1. AuCu3-type YPd3: RPBE cell volume per atom 18.1 A^3/atom; vs measured: volume 16.83 Å³/atom (diffraction)
2. hexagonal P4O10 (space group R3c): PBEsol cell volume per atom 18.1 A^3/atom; vs measured: volume 14.59 Å³/atom (diffraction)
3. SrCrO4 (space group P21/c): PBE0 cell volume per atom 14.5 A^3/atom; vs measured: volume 14.26 Å³/atom (diffraction)
4. YAg (space group Pm-3m, cubic): revPBE+D3 cell volume per atom 22.9 A^3/atom; vs measured: volume 23.70 Å³/atom (diffraction)
5. Pd2MnSn (space group Fm-3m): revPBE cell volume per atom 16.9 A^3/atom; vs measured: volume 16.25 Å³/atom (diffraction)
6. Pd2ZrGa (space group Fm-3m, cubic): rev-vdW-DF2 cell volume per atom 16.5 A^3/atom
7. Ba6SbB3S12 (space group P21/c, monoclinic): HSEsol cell volume per atom 24.9 A^3/atom; vs measured: volume 25.59 Å³/atom (293 K, diffraction)
8. alpha-K2Hg3Sn2S8: PBE0 cell volume per atom 29.1 A^3/atom; vs measured: volume 27.20 Å³/atom (293 K, diffraction)
9. NaGe3P3 (space group Pmc21, orthorhombic): BLYP cell volume per atom 25.3 A^3/atom; vs measured: volume 22.51 Å³/atom (93 K, diffraction)
10. Ba6Ge25 (space group P4132): AM05 cell volume per atom 24.8 A^3/atom
11. BaHgS2 (space group Pmc21, orthorhombic): rVV10 cell volume per atom 28.6 A^3/atom; vs measured: volume 27.86 Å³/atom (296 K, diffraction)
12. α-VIr: r²SCAN+D3 cell volume per atom 13.4 A^3/atom; vs measured: volume 13.67 Å³/atom (diffraction)
13. HfAu3 (space group Pmmn, orthorhombic): PET-MAD (a learned potential that was trained on r²SCAN), at its own relaxed structure and not DFT's cell volume per atom 18.0 A^3/atom
14. BiCuOSe (space group P4/nmm): optB88-vdW cell volume per atom 17.8 A^3/atom
15. TlTaS3 (space group Pnma, orthorhombic): r²SCAN0 cell volume per atom 23.8 A^3/atom; vs measured: volume 22.97 Å³/atom (diffraction)
16. SnP2S6 (space group R3): MS2 cell volume per atom 24.8 A^3/atom
17. spinel CdIn2O4 (space group Fd-3m): r²SCAN+D4 cell volume per atom 13.8 A^3/atom; vs measured: volume 13.75 Å³/atom (diffraction)
18. rock-salt rubidium fluoride (space group Fm-3m, cubic): revPBE+D3 cell volume per atom 23.8 A^3/atom; vs measured: volume 22.43 Å³/atom (diffraction)
19. ScAu2 (space group I4/mmm, tetragonal): PET-OMATPES (a learned potential that was trained on r²SCAN), at its own relaxed structure and not DFT's cell volume per atom 18.4 A^3/atom
20. K2AgVS4 (space group Fddd, orthorhombic): BLYP cell volume per atom 29.6 A^3/atom; vs measured: volume 26.18 Å³/atom (diffraction)
21. spinel mercury indium sulfide: r²SCAN+D3 cell volume per atom 23.1 A^3/atom; vs measured: volume 22.57 Å³/atom (diffraction)
22. Na2ZnGe2S6 (space group Cc, monoclinic): MS2 cell volume per atom 23.2 A^3/atom; vs measured: volume 22.68 Å³/atom (293 K, diffraction)
23. osmium digermanide (OsGe2) (space group C2/m, monoclinic): vdW-DF3-opt2 cell volume per atom 15.8 A^3/atom
24. lanthanum hexaboride (LaB6) (space group Pm-3m, cubic): vdW-DF2 cell volume per atom 10.5 A^3/atom; vs measured: volume 10.26 Å³/atom (diffraction)